DFT results

crystal  symmetry  case  method  calculated VBM–CBM gap [eV]  measured
tetragonal NaRbS  No. 129  -  DFT (PBEsol)  2.35  -
zinc-blende BeS  No. 216  -1% biaxial strain in the (110) plane  OFR2  3.14  unstrained BeS (F-43m): band gap = 5.5 eV
rhombohedral AgCl₅Li₄  No. 160  +2% uniaxial strain along [1-100]  GW (G₀W₀@PBEsol)  4.90  -
Ca2CuO3  Immm  -2% uniaxial strain along [100]  HSE06 hybrid DFT  0.00  unstrained Ca2CuO3 (Immm): band gap = 1.7 eV (electron spectroscopy)